Ga3Al2N5 (gallium aluminum nitride) (space group No. 160), neutral aluminum vacancy (site 2 of 2), 40-atom simulation cell / HSEsol (remark: doubtful) / theoretical widest gap near the Fermi level: 1.245 eV; vs expt.: Al0.4Ga0.6N (alloy, wurtzite, P63mc): band gap 4.22 eV (film, 295 K, optical transmission)
Ge1 S2 Se2 Sn1 (space group No. 6) / PBEsol (remark: doubtful: the gap is so narrow that the bands may be inverted) / hole mass (harmonic mean over directions): 0.539 m_e
CdTe, (110) film, about 14 Å thick, with Se for the outermost Te / PBEsol / electron affinity: 4.37 eV
Cu1 Ga1 S1 Se1 (space group No. 156), (11-20) surface plane, film thickness 7.7 Å / PBEsol / mean distance to the nearest neighbour: 2.320 Å / distance between the film's outermost nuclei: 6.878 Å / shortest distance between two atoms: 2.290 Å
SiPb (space group P63mc), Sb substituting for Pb, 1 in 18 / LDA / substitution energy: 0.13 eV
Ni2GaSb (nickel gallium antimonide) (space group No. 31), (100) surface plane, film thickness 7.3 Å / LDA / work function: 4.68 eV
Cr, (001) film, about 10 Å thick, with Ni for the outermost Cr / PBEsol (remark: doubtful) / magnetic moment: 0.17 μB per atom
cubic Laves phase YRh2, neutral yttrium vacancy, Rh-rich limit, 24-atom supercell / r²SCAN (remark: doubtful: it includes the strain energy of another functional's geometry) / formation energy: 0.40 eV
Sc2Pd3Al3 intermetallic (space group No. 115), neutral aluminum on the scandium site (next to 4 Al and 8 Pd), 32-atom simulation cell / r²SCAN / density of states within about 0.4 eV of the Fermi level: 0.611 states/eV per atom
Cd2STe (space group Pmn21) / Stillinger-Weber (force field) / shear modulus (Hill average): 27.40 GPa / Young's modulus (Hill average): 69.49 GPa / Poisson's ratio (Hill average): 0.268 / longitudinal speed of sound in a polycrystal: 3.971 km/s / transverse speed of sound in a polycrystal: 2.234 km/s / elastic Debye temperature: 240.7 K
LaAl2Pb2 (space group P-3m1), neutral Al-on-Pb antisite, 30-atom cell, from the pure elements / PBE / formation energy: 0.07 eV
cubic BaSnO3 / LDA / lattice constant a: 4.089 Å; vs expt.: a = 4.117 Å (cubic)
C1 Ge3 (space group No. 156) / PBE / formation energy: 0.60 eV per atom
Cd3 Hg1 S1 Te3 (space group No. 6), tellurium-site arsenic (site 2 of 3), substituted fraction x = 1/12 / PBEsol / lattice constant a: 7.347 Å / lattice constant b: 4.404 Å / lattice constant c: 7.737 Å / mean distance from the doped site to its 4 nearest neighbours: 2.567 Å / change in volume per atom: -1.700 %
double perovskite Ba2NaOsO6, barium-site cesium, substituted fraction x = 1/8 / PBE / largest spin moment on one atom: 0.000 μB
IrPd intermetallic (space group No. 123), (110) surface plane, film thickness 7.8 Å / MACE-MPA-0 (machine-learned potential) / surface energy: 2.09 J/m²